First-principles data

When RbBa2LuSi2O8 (space group C2/c) is calculated with r2SCAN, at 300 K with vibrations, the r2SCAN volume at room temperature including vibrational effects is 15.66 Å³/atom. We ran r2SCAN, at 300 K with vibrations on tetragonal Yb2BeSi2O7 (space group #113) and found that its r2SCAN volume at room temperature including vibrational effects is 11.69 Å³/atom. When cubic TiMoRe2 (space group #225) is calculated with r2SCAN, at 300 K with vibrations, the r2SCAN volume at room temperature including vibrational effects is 15.14 Å³/atom. We ran r2SCAN, at 300 K with vibrations on SrBrCl (space group P-62m) and found that its r2SCAN volume at room temperature including vibrational effects is 28.22 Å³/atom. We ran r2SCAN, at 300 K with vibrations on rhombohedral KLaO2 (space group #166) and found that its r2SCAN volume at room temperature including vibrational effects is 18.89 Å³/atom. As measured, it has a volume of 18.49 Å³/atom (diffraction). When NaIn (space group Fd-3m) is calculated with r2SCAN, at 300 K with vibrations, the r2SCAN volume at room temperature including vibrational effects is 25.33 Å³/atom. When it is measured, the volume is 24.63 Å³/atom (diffraction). We ran r2SCAN, at 300 K with vibrations on triclinic Li5NdB16O28 (space group #1) and found that its r2SCAN volume at room temperature including vibrational effects is 9.67 Å³/atom. When cubic NpS2 (space group #225) is calculated with r2SCAN, at 300 K with vibrations, the r2SCAN volume at room temperature including vibrational effects is 23.06 Å³/atom. We ran r2SCAN, at 300 K with vibrations on rhombohedral Al3VO7 (space group #160) and found that its r2SCAN volume at room temperature including vibrational effects is 11.00 Å³/atom. When orthorhombic ScZr (space group #59) is calculated with r2SCAN, at 300 K with vibrations, the r2SCAN volume at room temperature including vibrational effects is 24.13 Å³/atom. We ran r2SCAN, at 300 K with vibrations on CaZnSbH (space group P4/nmm) and found that its r2SCAN volume at room temperature including vibrational effects is 19.83 Å³/atom. We ran r2SCAN, at 300 K with vibrations on hexagonal Ag7Sn (space group #187) and found that its r2SCAN volume at room temperature including vibrational effects is 18.37 Å³/atom. We ran r2SCAN, at 300 K with vibrations on alpha-Ta2C (space group P-3m1) and found that its r2SCAN volume at room temperature including vibrational effects is 13.89 Å³/atom. When Ta2C (P-3m1) is measured, the volume is 13.77 Å³/atom (293 K, diffraction). When cubic CaHF (space group #216) is calculated with r2SCAN, at 300 K with vibrations, the r2SCAN volume at room temperature including vibrational effects is 13.71 Å³/atom. We ran r2SCAN, at 300 K with vibrations on tetragonal SrAg4Cd2 (space group #139) and found that its r2SCAN volume at room temperature including vibrational effects is 21.79 Å³/atom. When orthorhombic ScCoC2 (space group #38) is calculated with r2SCAN, at 300 K with vibrations, the r2SCAN volume at room temperature including vibrational effects is 10.54 Å³/atom.